First-principles data

| Compound | Space group | Method | Cell volume per atom [Å3/atom] | experimental value |
|---|---|---|---|---|
| Gd2Mg3Tl3 | Fmmm | LDA | 23.5 | - |
| BaBr4Ra | P4/mmm | r2SCAN+rVV10 | 38.9 | - |
| F3Mo | R-3c | HSE06 | 15.7 | volume 14.10 Å³/atom (diffraction) |
| BH4NaO4 | Pba2 | r2SCAN+rVV10 | 7.9 | BH4NaO4 (P21/c): volume 8.88 Å³/atom (diffraction) |
| Ca3F4Mn2N2 | Pmmn | r2SCAN | 13.6 | - |
| Chevrel-phase Mo6S8Y | - | r2SCAN | 18.2 | - |
| CsAl(CO3)2 | R-3c | r2SCAN | 13.1 | - |
| Ti2TaNb3 | P4mm | PBE | 17.9 | - |